Calculated properties

[DFT-PBEsol] rhombohedral PtY8Se3S4 [R-3m]: density of states within about 0.4 eV of the Fermi level = 0.470 states/eV per atom
[PET-OMat-S (machine-learned potential)] triclinic Hf5C3Sn2 [P-1], neutral Sn-on-Hf antisite (site 2 of 3), 30-atom cell, chemical potentials of the pure elements: formation energy = 4.27 eV
[DFT-r2SCAN] hexagonal magnesium platinum gallium silicide Mg4Pt2GaSi (11-20) surface [P-6m2], 4.3-Å-thick slab: mean distance to the nearest neighbour = 2.580 Å, distance between the film's outermost nuclei = 2.514 Å, shortest distance between two atoms = 2.329 Å
[r²SCAN+SOC] rhombohedral Ag4Cu3Al intermetallic [R3m], In substitutional on Ag (site 1 of 4), 1 out of 16: density of states within about 0.4 eV of the Fermi level = 0.272 states/eV per atom
[DFT-PBEsol] monoclinic SrCaAu4Al2 intermetallic [C2/m]: formation energy = -0.64 eV per atom
[WC] monoclinic ruthenium phosphide RuP [C2/m]: density of states within about 0.4 eV of the Fermi level = 0.484 states/eV per atom
[MACE-MPA-0 (machine-learned potential)] Ti5CrRh4 [P4/mmm], (110) surface, 6.3 Å film: surface energy = 1.92 J/m²
[DFT-HSE06] trigonal MgYAu2Zn2 intermetallic [P-3m1], (11-20) slab, 8.9-Å-thick slab: density of states within about 0.2 eV of the Fermi level = 0.404 states/eV per atom
[PET-OMat-S (machine-learned potential)] VF3 [Pnma]: volume = 14.3 Å³ per atom [lab value: VF3 (R-3c): volume = 12.95 Å³/atom (diffraction)]
[DFT-r2SCAN] γ′-AlNi3 [Pm-3m], Fe substitutional on Al, with 12.5% iron: density of states within about 0.4 eV of the Fermi level = 0.586 states/eV per atom, spin polarisation near the Fermi level = -52.12 %, net spin moment of the cell = 11.8 μB, largest spin moment on one atom = 3.212 μB
[DFT-PBEsol] Pb2CdS3 [Immm], (001) surface, 12.1 Å film: electron affinity = 3.47 eV
[r²SCAN+rVV10] TiGaF6 [R-3], Co substituting for Ti, 1 in 4 (remark: doubtful: the run may have ended in a false, metastable or unconverged electronic or spin state): substitution energy = 3.62 eV
[MACE-MPA-0 (machine-learned potential)] MgIr2 [P63/mmc], neutral Mg-on-Ir antisite (6-fold site), 36-atom cell, Ir-rich: formation energy = 0.54 eV
[DFT-PBEsol] RhTeCl, neutral Cl-on-Te antisite in a sheet, 36-atom supercell (remark: doubtful): electron affinity = 4.46 eV
[DFT-PBEsol] cubic cesium iridium hydride Cs3IrH6 [Fm-3m] (remark: doubtful): hole mass (harmonic mean over directions) = 7.659 m_e
[DFT-r2SCAN] KHI2 [I4/mcm]: hole mass (harmonic mean over directions) = 0.789 m_e